Formula & Space group & Case & Method & Result & experimental value \\
\hline
2H-MoTe2 & - & sheet, 3 layers & DFT-LDA & EA 4.21 eV & MoTe2 (P63/mmc): electron affinity 4.14 eV (film, 5.6 nm, UPS valence edge combined with the Tauc gap) \\
InGaP2 & P3m1 & - & DFT (PBEsol) & unit-cell parameter a 7.985 Å; unit-cell parameter c 6.554 Å & - \\
Pb2SnS3 & P21/m & (010) surface, 4.2 Å film & HSE06@PBE & calculated energy band gap 2.24 eV & - \\
Co3Ag & Pm-3m & - & EAM (force field) & bulk modulus 160 GPa & - \\